Calculated properties

[r2SCAN] (331)-oriented ScCu4Ag surface (#216): E_surf = 1.70 J/m²
[r2SCAN+rVV10] Ti4CoBi2 (#140): volume per atom = 19.1 Å3/atom
[PBEsol] In2AsSe (P4/mmm), (110) surface: E_vac − EF = 4.27 eV
[r2SCAN+rVV10] CaC12 (#191): specific surface energy of the easiest face in its most favourable termination = 0.25 J/m², work function of the most stable termination of the lowest-energy surface = 3.54 eV
[r2SCAN] BaSrHfSnO6 (F-43m): bulk modulus = 169 GPa
[HSE06] Ba2ZnN2 (I4/mmm): volume per atom = 22.5 Å3/atom [experimental value: volume = 22.51 Å³/atom (diffraction)]
[r2SCAN] (100)-oriented Ca2Zn2P3 surface (#12): E_surf = 0.83 J/m²
[r2SCAN] (11-20)-oriented ordered Hg0.2Cd0.8S surface (#160): E_surf = 0.42 J/m²
[r2SCAN] VSbO4 (vanadium antimonate) (#52): volume per atom = 12.5 Å3/atom
[r2SCAN] NbW (Cmmm): net magnetization = 0.00 μ_B/atom
[r2SCAN] Sc16O15 (#166): net magnetization = 0.00 μ_B/atom
[r2SCAN+rVV10] (001)-oriented Y2Os surface (#139): E_vac − EF = 3.42 eV
[r2SCAN] perovskite lutetium nickelate (#62): net magnetization = 0.20 μ_B/atom
[r2SCANh] Sr2AgO3 (Immm): net magnetization = 0.00 μ_B/atom
[r2SCAN+rVV10] LaB6 (lanthanum hexaboride) (#221): volume per atom = 10.2 Å3/atom [experimental value: volume = 10.26 Å³/atom (diffraction)]
[r2SCAN] ScPd4Au4 (I4/mmm), (411) surface: E_vac − EF = 4.69 eV
[r2SCAN] Ta11RuSi24 (#5), isolated Ru solute atom: solution energy E_sol of the solute = -0.65 eV, dopant solution energy at the solubility limit = 1.05 eV, solute misfit volume ΔV = -5.1 Å3, Eb (solute–vacancy) = 0.57 eV
[r2SCAN] Y6Fe2In (Immm): bulk modulus = 53 GPa
[r2SCAN] TiNbC2 (#166), neutral carbon vacancy, C-rich: E_f = 0.40 eV
[r2SCAN+rVV10] Cu2GeTe2Se (#36): net magnetization = 0.00 μ_B/atom
[r2SCAN+rVV10] AgSb2F12 (P-1) (remark: the magnetic order is undecided): net magnetization = 0.00 μ_B/atom
[r2SCAN] (101)-oriented Ta2OsB2 surface (#128): E_surf = 2.81 J/m²
[r2SCAN] Sb(PO4)(OH) (P-1), (01-1) surface: E_ads(H) on an anion = -0.23 eV
[r2SCAN+rVV10] Y2MgTe (Cmcm): calculated density = 4.74 g/cm3, energy above the convex hull of competing phases = 59 meV atom⁻¹, energy of cohesion = 4.04 eV atom⁻¹, D(EF) = 0.67 per eV per atom